First-principles data

Compound  Symmetry  Case  Functional  Remark  Volume per atom [A^3/atom]  experiment
trigonal Pd2AuSn2  P3m1  -  r2SCAN+SOC  -  19.5  -
Au2BrI  P-421m  -0.5% uniaxial strain along [110]  rVV10  -  30.4  -
face-centered cubic palladium  -  -  r2SCAN-L  -  15.3  volume = 14.75 Å³/atom (diffraction)
monoclinic Co2AgAl2  Cm  -  EAM (force field)  doubtful: it relaxed to a cell whose proportions differ from the given one's by over 8%  14.5  -
hexagonal Ti3Pb  P63/mmc  -  optB88-vdW  -  18.6  -
Mg3O2Se  Immm  -  PBEsol  -  13.1  -
orthorhombic V3CN2  Ima2  -  PBEsol  -  9.2  -
tetragonal Nb2Mo3  I4/mmm  -  N12  -  16.2  -
PtPd2In  P4/mmm  -  WC  -  16.0  -
YCoAl2  Cmcm  -  LDA  -  16.6  -
tetragonal Hg6S3Se2Te  P-4m2  -  PET-OMat-S (machine-learned potential)  -  29.8  -
monoclinic YInGaAlAs4  Pm  -  PET-OMAD-S (machine-learned potential)  -  26.5  -
VRhZn  P4/nmm  -3% biaxial strain in the (001) plane  PBEsol  -  13.0  -
HfTiN2  I41/amd  -  r2SCAN+rVV10  -  10.6  -
trigonal MgZn5Te6  P-31m  -  r2SCAN+SOC  -  24.2  -
TiZr3Ga2  Fmm2  -  MACE-MPA-0 (machine-learned potential)  -  19.5  -
monoclinic AuNO2F6  P2/m  -  PBEsol+D3(BJ)  -  12.6  -
monoclinic Zn4AsPN6  Cm  -  vdW-DF3-opt1  -  11.0  -
monoclinic Zr3SnO8  Cm  -  rigid-ion Morse (force field)  -  14.8  -
AlB2-type manganese diboride  -  -  SevenNet-l3i5 (machine-learned potential)  -  7.5  volume = 7.93 Å³/atom (diffraction)
CuAu-ordered In0.5Ga0.5P  -  -0.5% uniaxial strain along [001]  MACE-MPA-0 (machine-learned potential)  -  23.7  -
monoclinic ordered Si0.5Ge0.125Sn0.375  Cm  -  LDA  -  24.4  -
trigonal BaCd2N2  P-3m1  -  PET-OMAD-S (machine-learned potential)  -  17.5  -
monoclinic Li2SiSe3  Cc  -  PBEsol  -  22.4  -
orthorhombic Zr2NbCo2  Immm  -  HSE06  -  16.6  -
rhombohedral RbNS3  R3m  -  HSE06  doubtful: it relaxed to a cell whose proportions differ from the given one's by over 8%  29.5  -
orthorhombic Al2B3As3Sb2  Imm2  at 4 GPa  PBEsol  -  18.0  -
Mn3Co4Ge2  P-3m1  -  PBEsol  -  11.3  -
tetragonal Pt5Ag  P4/mmm  -  PBEsol  -  15.3  -
monoclinic ordered In0.6Ga0.2Al0.2N  Cm  at 4 GPa  r²SCAN  -  13.2  -
RuAl  P213  -  rev-vdW-DF2  -  14.0  RuAl (Pm-3m): volume = 13.39 Å³/atom (diffraction)
tetragonal CsBe4P3  P4/mmm  +2% uniaxial strain along [100]  MACE-MPA-0 (machine-learned potential)  -  17.2  -